Formula & Space group & Case & Method & Remark & Magnetization M [μB/atom] & lab value \\
\hline
CoNi2Ga & P4/mmm & -1% uniaxial strain along [001] & rVV10 & - & 0.48 & - \\
InFeNAs & R3m & - & PBEsol+SOC & - & 0.25 & - \\
CuAgBr2Cl2 & C2 & - & DFT-LDA & not the ground state & 0.00 & - \\
GdCuMnGe2 & I-4m2 & -3.6% biaxial strain in the (100) plane & r2SCAN+SOC & - & 2.14 & - \\
BaAg2VS4 & I222 & - & DFT-LDA & - & 0.13 & - \\
Rb2MoF4Br2 & I4/mmm & - & r2SCAN+rVV10 & - & 0.22 & - \\
Fe3Ge & Fm-3m & +3% biaxial strain in the (110) plane & DFT (PBEsol) & - & 1.34 & unstrained Fe3Ge (Fm-3m): saturation moment per atom = 1.323 μB (saturation magnetisation) \\
Mg3NiO4 & Pm-3m & +1.5% uniaxial strain along [110] & DD-RSH-CAM & - & 0.00 & - \\
Rb4RhO4 & C2/m & - & HSE06 hybrid DFT & - & 0.33 & - \\
Ni9GaGe2 & P-3m1 & - & r2SCAN meta-GGA & - & 0.12 & - \\
V2ZrS5Te & P3m1 & - & SOGGA & - & 0.17 & - \\
CuCl3 & C2/m & -1.2% uniaxial strain along [001] & r2SCAN+D4 & - & 0.00 & - \\
MnAuGa & P63/mmc & - & DFT-LDA & - & 1.10 & - \\
infinite-layer LaNiO2 & - & -0.8% biaxial strain in the (001) plane & r2SCAN meta-GGA & - & 0.23 & - \\
MnNiO2 & Cmmm & at 12 GPa & MN15-L & doubtful & 1.63 & - \\
YTiS & P4/nmm & - & rSCAN & - & 0.28 & - \\
Fe5Ga & Cmmm & +1.6% biaxial strain in the (001) plane, other dimensions held & WC & - & 1.92 & - \\
MoFe2InN & P4/mmm & - & DFT-LDA & - & 0.76 & - \\
In2MnCdF6 & Fm-3m & - & rev-vdW-DF2 & not the ground state & 0.50 & - \\
Zr2VFe3 & R-3m & at 16 GPa & r2SCAN+rVV10 & doubtful & 0.57 & - \\
SrMoF6 & C2/m & - & DFT (PBEsol) & - & 0.25 & - \\
FeCuN & P4/nmm & - & r2SCAN meta-GGA & - & 1.20 & - \\
TiIrCoAl & F-43m & on the lattice of HfIrCoAl & optB86b-vdW+SOC & - & 0.25 & - \\
CoAg7 & I4/mmm & - & r2SCAN meta-GGA & not the ground state & 0.24 & - \\